Calculated properties

Calculations on Ca$_2$PdAu [Fm$\bar{3}$m, no. 225] with DFT (PBEsol) yield an elastic constant C44 of 29.41 GPa, a Poisson's ratio (Hill average) of 0.312, a longitudinal speed of sound in a polycrystal of 3.595 km/s, a transverse speed of sound in a polycrystal of 1.879 km/s and an elastic Debye temperature of 223.7 K. With PET-OMat-S (machine-learned potential), we obtain for YCoP$_2$ [I$\bar{4}$m2, no. 119] an elastic constant C44 of 91.77 GPa, a Poisson's ratio (Hill average) of 0.247, a longitudinal speed of sound in a polycrystal of 6.531 km/s, a transverse speed of sound in a polycrystal of 3.786 km/s and an elastic Debye temperature of 491.3 K. Calculations on ScInSSe [R3m, no. 160] with PET-OMat-S (machine-learned potential) yield an elastic constant C44 of 12.06 GPa, a Poisson's ratio (Hill average) of 0.271, a longitudinal speed of sound in a polycrystal of 3.604 km/s, a transverse speed of sound in a polycrystal of 2.019 km/s and an elastic Debye temperature of 230.3 K. Calculations on BeCd$_4$S$_5$ [I$\bar{4}$m2, no. 119] with PET-OMAD-S (machine-learned potential) yield an elastic constant C44 of 28.37 GPa, a Poisson's ratio (Hill average) of 0.350, a longitudinal speed of sound in a polycrystal of 4.511 km/s, a transverse speed of sound in a polycrystal of 2.165 km/s and an elastic Debye temperature of 257.5 K. Calculations on Zr$_2$SnSe$_3$Te$_3$ [P3m1, no. 156] with rVV10 yield an elastic constant C44 of 5.48 GPa and a Poisson's ratio (Hill average) of 0.306. Calculations on Cs$_2$CaMnBr$_6$ [P$\bar{3}$m1, no. 164] with PET-OMat-S (machine-learned potential) yield an elastic constant C44 of 0.75 GPa and a Poisson's ratio (Hill average) of 0.342. With MACE-MPA-0 (machine-learned potential), we obtain for CaCuRuSi$_2$ [I$\bar{4}$m2, no. 119] an elastic constant C44 of 63.32 GPa, a Poisson's ratio (Hill average) of 0.297, a longitudinal speed of sound in a polycrystal of 5.787 km/s, a transverse speed of sound in a polycrystal of 3.108 km/s and an elastic Debye temperature of 404.6 K. With PET-MAD-S 1.6 (machine-learned potential), we obtain for BaCaF$_4$ [I4$_1$/amd, no. 141] an elastic constant C44 of 21.51 GPa, a Poisson's ratio (Hill average) of 0.350, a longitudinal speed of sound in a polycrystal of 4.895 km/s, a transverse speed of sound in a polycrystal of 2.349 km/s and an elastic Debye temperature of 308.9 K. With PET-OMAD-S (machine-learned potential), we obtain for MgCd$_2$Sn [P4/mmm, no. 123] an elastic constant C44 of 13.73 GPa, a Poisson's ratio (Hill average) of 0.385, a longitudinal speed of sound in a polycrystal of 3.238 km/s, a transverse speed of sound in a polycrystal of 1.401 km/s and an elastic Debye temperature of 168.4 K. With optB88-vdW, we obtain for NiSnGe [F-43m] an elastic constant C44 of 17.52 GPa, a Poisson's ratio (Hill average) of 0.380, a longitudinal speed of sound in a polycrystal of 4.034 km/s, a transverse speed of sound in a polycrystal of 1.775 km/s and an elastic Debye temperature of 225.3 K. Calculations on MoNi2Al3 [P4/mmm] with PET-OMat-S (machine-learned potential) yield an elastic constant C44 of 118.1 GPa, a Poisson's ratio (Hill average) of 0.323, a longitudinal speed of sound in a polycrystal of 6.457 km/s, a transverse speed of sound in a polycrystal of 3.303 km/s and an elastic Debye temperature of 467.5 K. Calculations on BaInSnH [P3m1, no. 156] with PET-OMAD-S (machine-learned potential) yield an elastic constant C44 of 27.22 GPa, a Poisson's ratio (Hill average) of 0.241, a longitudinal speed of sound in a polycrystal of 3.339 km/s, a transverse speed of sound in a polycrystal of 1.950 km/s and an elastic Debye temperature of 218.5 K. Calculations on K$_2$MgI$_4$ [I4/mmm, no. 139] with PET-MAD-S 1.6 (machine-learned potential) yield an elastic constant C44 of 4.69 GPa, a Poisson's ratio (Hill average) of 0.295, a longitudinal speed of sound in a polycrystal of 2.601 km/s, a transverse speed of sound in a polycrystal of 1.402 km/s and an elastic Debye temperature of 133.9 K. Calculations on BaLaPd2Sb2 [P-3m1] with PET-OMat-S (machine-learned potential) yield an elastic constant C44 of 21.01 GPa, a Poisson's ratio (Hill average) of 0.352, a longitudinal speed of sound in a polycrystal of 3.515 km/s, a transverse speed of sound in a polycrystal of 1.679 km/s and an elastic Debye temperature of 184.5 K. With MACE-MPA-0 (machine-learned potential), we obtain for La$_3$Zn$_2$ [I4/mmm, no. 139] an elastic constant C44 of 23.63 GPa, a Poisson's ratio (Hill average) of 0.276, a longitudinal speed of sound in a polycrystal of 3.113 km/s, a transverse speed of sound in a polycrystal of 1.731 km/s and an elastic Debye temperature of 187.7 K. Calculations on CaAg$_2$GaGe [I4mm, no. 107] with MACE-MPA-0 (machine-learned potential) yield an elastic constant C44 of 22.54 GPa, a Poisson's ratio (Hill average) of 0.342, a longitudinal speed of sound in a polycrystal of 3.596 km/s, a transverse speed of sound in a polycrystal of 1.764 km/s and an elastic Debye temperature of 213.3 K. Calculations on CuGa3Bi2Te2 [P-4m2] with DFT (PBEsol) yield an elastic constant C44 of 28.91 GPa, a Poisson's ratio (Hill average) of 0.300, a longitudinal speed of sound in a polycrystal of 3.380 km/s, a transverse speed of sound in a polycrystal of 1.807 km/s and an elastic Debye temperature of 195.1 K. Calculations on Ga$_4$Al$_2$BAs$_7$ [R3m, no. 160] with PET-OMAD-S (machine-learned potential) yield an elastic constant C44 of 34.98 GPa, a Poisson's ratio (Hill average) of 0.265, a Vickers hardness (empirical estimate) of 5.926 GPa, a longitudinal speed of sound in a polycrystal of 5.053 km/s, a transverse speed of sound in a polycrystal of 2.858 km/s and an elastic Debye temperature of 340.7 K. Calculations on TiZrV2N4 [P3m1] with PET-OMat-S (machine-learned potential) yield an elastic constant C44 of 98.10 GPa and a Poisson's ratio (Hill average) of 0.334. Calculations on In$_6$PSb$_5$ [P3m1, no. 156] with PET-MAD-S 1.6 (machine-learned potential) yield an elastic constant C44 of 16.42 GPa, a Poisson's ratio (Hill average) of 0.304, a Vickers hardness (empirical estimate) of 3.109 GPa, a longitudinal speed of sound in a polycrystal of 3.639 km/s, a transverse speed of sound in a polycrystal of 1.933 km/s and an elastic Debye temperature of 199.8 K. With Stillinger-Weber (force field), we obtain for Hg₄SSeTe₂ [R3m, rhombohedral] an elastic constant C44 of 15.23 GPa, a Poisson's ratio (Hill average) of 0.350, a longitudinal speed of sound in a polycrystal of 2.945 km/s, a transverse speed of sound in a polycrystal of 1.415 km/s and an elastic Debye temperature of 152.5 K. With PET-MAD-S 1.6 (machine-learned potential), we obtain for Al$_3$NP$_2$ [P$\bar{4}$m2, no. 115] an elastic constant C44 of 86.69 GPa, a Poisson's ratio (Hill average) of 0.245, a Vickers hardness (empirical estimate) of 10.13 GPa, a longitudinal speed of sound in a polycrystal of 8.701 km/s, a transverse speed of sound in a polycrystal of 5.053 km/s and an elastic Debye temperature of 655.5 K. With PET-MAD-S 1.6 (machine-learned potential), we obtain for InGaY$_2$N$_4$ [R3m, no. 160] an elastic constant C44 of 25.15 GPa, a Poisson's ratio (Hill average) of 0.356, a longitudinal speed of sound in a polycrystal of 5.699 km/s, a transverse speed of sound in a polycrystal of 2.693 km/s and an elastic Debye temperature of 359.0 K. Calculations on ZrNiZnAl [P$\bar{3}$m1, no. 164] with PET-OMat-S (machine-learned potential) yield an elastic constant C44 of 64.71 GPa, a Poisson's ratio (Hill average) of 0.284, a longitudinal speed of sound in a polycrystal of 5.558 km/s, a transverse speed of sound in a polycrystal of 3.053 km/s and an elastic Debye temperature of 403.2 K. Calculations on hexagonal close-packed Re with PET-OMAD-S (machine-learned potential) yield an elastic constant C44 of 132.5 GPa, a Poisson's ratio (Hill average) of 0.325, a longitudinal speed of sound in a polycrystal of 4.881 km/s, a transverse speed of sound in a polycrystal of 2.485 km/s and an elastic Debye temperature of 339.6 K. In the lab, it shows a C44 of 161 GPa (hcp), a Poisson's ratio of 0.29 (hcp, 298 K), a longitudinal speed of sound of 5.33 km/s (ultrasonic), a transverse speed of sound of 2.89 km/s (polycrystal) and a Debye temperature of 429 K. Calculations on TlAlPAs [R3m, no. 160] with DFT (PBEsol) yield an elastic constant C44 of 27.36 GPa, a Poisson's ratio (Hill average) of 0.284, a longitudinal speed of sound in a polycrystal of 4.322 km/s, a transverse speed of sound in a polycrystal of 2.373 km/s and an elastic Debye temperature of 269.8 K. Calculations on LiAl$_2$NbO$_6$ [R3, no. 146] with SevenNet-0+D3(BJ) (machine-learned potential) yield an elastic constant C44 of 70.13 GPa, a Poisson's ratio (Hill average) of 0.289, a longitudinal speed of sound in a polycrystal of 7.517 km/s, a transverse speed of sound in a polycrystal of 4.096 km/s and an elastic Debye temperature of 641.9 K. With PET-OMat-S (machine-learned potential), we obtain for AgPdGa [P-6m2] an elastic constant C44 of 35.46 GPa, a Poisson's ratio (Hill average) of 0.357, a longitudinal speed of sound in a polycrystal of 4.036 km/s, a transverse speed of sound in a polycrystal of 1.903 km/s and an elastic Debye temperature of 250.8 K. Calculations on CaSeO4 [I41/a] with DFT (PBEsol) yield an elastic constant C44 of 38.41 GPa, a highest zone-centre vibration of the computed cell of 831.2 cm⁻¹, a Poisson's ratio (Hill average) of 0.293, a longitudinal speed of sound in a polycrystal of 5.834 km/s, a transverse speed of sound in a polycrystal of 3.154 km/s and an elastic Debye temperature of 453.6 K. With DFT (PBEsol), we obtain for KHgSb [P6$_3$/mmc, no. 194] an elastic constant C44 of 9.14 GPa, a Poisson's ratio (Hill average) of 0.255, a longitudinal speed of sound in a polycrystal of 2.697 km/s, a transverse speed of sound in a polycrystal of 1.547 km/s and an elastic Debye temperature of 158.1 K. Calculations on Mo$_2$Pt$_3$Ni [P$\bar{6}$m2, no. 187] with DFT (r2SCAN) yield an elastic constant C44 of 88.66 GPa, a Poisson's ratio (Hill average) of 0.384, a longitudinal speed of sound in a polycrystal of 4.722 km/s, a transverse speed of sound in a polycrystal of 2.052 km/s and an elastic Debye temperature of 282.5 K. With PET-MAD-S 1.6+D3(BJ) (machine-learned potential), we obtain for ScHBrI [P6$_3$mc, no. 186] an elastic constant C44 of 9.16 GPa and a Poisson's ratio (Hill average) of 0.235.